Computed values

| formula | space group | case | experimental value | method | result |
|---|---|---|---|---|---|
| In3Al2As2Sb3 | Imm2 | - | - | PET-OMat-S (machine-learned potential) | mean atomic volume 31.1 Å^3/atom |
| cubic KPbCl<sub>3</sub> | - | - | - | DFT (PBEsol) | hole effective mass (harmonic mean over directions) 0.163 m_e; VRH shear modulus G 8.76 GPa; Young's modulus (Voigt–Reuss–Hill average) 23.56 GPa; elastic modulus C<sub>11</sub> 60.87 GPa; elastic modulus C<sub>12</sub> 7.44 GPa |
| tetragonal WO<sub>3</sub> | P4/ncc | +3% uniaxial strain along [110], other dimensions held | - | DFT (PBEsol) | average nearest-neighbor distance ⟨d<sub>NN</sub>⟩ 1.840 Å; minimum distance from O to its nearest neighbors 1.773 Å; longest O–X distance (X = first-shell neighbor) 1.935 Å |
| NbZrTi2O8 | P-4m2 | - | - | MACE-MPA-0 (machine-learned potential) | formation energy -3.02 eV atom⁻¹ |
| wurtzite InP | P63mc | - | InP (P63mc): band gap = 1.42 eV (nanostructure, 300 K, photoluminescence) | GW (G₀W₀@LDA) | theoretical minimum direct band gap 1.021 eV |
| Mo3Cr3Si2 | R32 | - | - | r2SCAN meta-GGA | DOS near E<sub>F</sub> (about ±0.2 eV) 0.588 states/eV per atom |
| AuCuSn<sub>2</sub> | P-3m1 | - | - | PET-OMAD-S (machine-learned potential) | wavenumber of the lowest-lying optical phonon at the Brillouin zone centre (negative if imaginary) 81.39 cm^-1 |
| LiOH | R3m | -4.5% uniaxial strain along [0001] | - | DFT (PBE) | theoretical VBM–CBM gap 4.68 eV |
| fluorite-type SnO2 | Fm-3m | - | SnO2 (P42/mnm): shear modulus = 98 GPa (polycrystal, 293 K), Young's modulus = 262 GPa (single crystal, Voigt-Reuss-Hill average of ultrasonic elastic constants), Poisson's ratio = 0.291 (polycrystal, 293 K) | rigid-ion Morse (force field) | VRH shear modulus G 99.45 GPa; Young's modulus (Voigt–Reuss–Hill average) 261.1 GPa; elastic modulus C<sub>11</sub> 616.2 GPa; elastic modulus C<sub>12</sub> 40.71 GPa; elastic modulus C<sub>44</sub> 39.39 GPa; isotropic Poisson ratio (VRH) 0.313 |
| Y<sub>3</sub>Sc<sub>2</sub>InN<sub>6</sub> | P3m1 | +1% biaxial strain in the (0001) plane | - | PW91 | theoretical VBM–CBM gap 0.52 eV |
| Si<sub>2</sub>GeO<sub>6</sub> | C222 | - | - | MS2 | theoretical VBM–CBM gap 5.01 eV |
| Ta<sub>2</sub>NbWCo<sub>12</sub> | I4/mmm | +1.6% biaxial strain in the (001) plane | - | DFT (PBEsol) | cell length a 7.285 Å; c lattice constant 7.060 Å; crystallographic density D<sub>x</sub> 11.93 g/cm3; average nearest-neighbor distance ⟨d<sub>NN</sub>⟩ 2.519 Å; minimum distance from Ta to its nearest neighbors 2.542 Å; longest Ta–X distance (X = first-shell neighbor) 2.576 Å |
| ScTlS<sub>2</sub> | P6<sub>3</sub>/mmc | +2% biaxial strain in the (10-10) plane, other dimensions held | - | r2SCAN meta-GGA | average nearest-neighbor distance ⟨d<sub>NN</sub>⟩ 2.769 Å; minimum distance from Tl to its nearest neighbors 3.248 Å; longest Tl–X distance (X = first-shell neighbor) 3.264 Å |
| Zr2TiSiO8 | Cmmm | - | - | SevenNet-l3i5 (machine-learned potential) | formation energy -2.95 eV atom⁻¹ |
| GeZrBi<sub>2</sub>Br<sub>2</sub> | - | 2D sheet | - | DFT (PBE) | average nearest-neighbor distance ⟨d<sub>NN</sub>⟩ 2.840 Å; thickness t measured between outermost atomic centres 3.894 Å; cell length a 3.421 Å; b 7.580 Å; average nearest-neighbor distance at the 8-coordinate Ge site 3.088 Å |
| BiI | Fm-3m | - | - | DFT-LDA | DOS near E<sub>F</sub> (about ±0.2 eV) 0.847 states/eV per atom; mean Fermi speed 10.09 10⁵ m/s |
| LaPt<sub>2</sub>GeSn | Pmm2 | +3% uniaxial strain along [001], other dimensions held | - | DFT (PBEsol) | DOS near E<sub>F</sub> (about ±0.2 eV) 0.602 states/eV per atom |
| BaSrZrSnO<sub>6</sub> | P4<sub>2</sub>/m | - | - | DFT (PBEsol) | electron band mass 0.49 m_e |
| MnFe<sub>2</sub>Co | R-3m | +1% uniaxial strain along [11-20] | - | MEAM (force field) | energy relative to the unstrained structure 0.537 meV per atom; σ (uniaxial, tension positive) 1.426 GPa |
| Au<sub>3</sub>La | Fm-3m | - | - | DFT (PBE) | mean atomic volume 22.7 Å^3/atom |
| NbSn<sub>3</sub>O<sub>8</sub> | R-3m | at 2.5 GPa | - | r²SCAN+rVV10 | mean atomic volume 10.7 Å^3/atom |
| Mg2AgZn | Fm-3m | - | - | r2SCAN meta-GGA | wavenumber of the lowest-lying optical phonon at the Brillouin zone centre (negative if imaginary) 91.21 cm^-1 |
| GeSb<sub>2</sub>S<sub>4</sub> | R3m | at 1.5 GPa | - | rVV10 | cell length a 3.899 Å; c lattice constant 37.33 Å; crystallographic density D<sub>x</sub> 4.505 g/cm3; average nearest-neighbor distance ⟨d<sub>NN</sub>⟩ 2.677 Å; minimum distance from Ge to its nearest neighbors 2.545 Å; longest Ge–X distance (X = first-shell neighbor) 2.545 Å |
| Ti3AlGe | Pm-3m | - | - | DFT-LDA | DOS near E<sub>F</sub> (about ±0.2 eV) 0.975 states/eV per atom |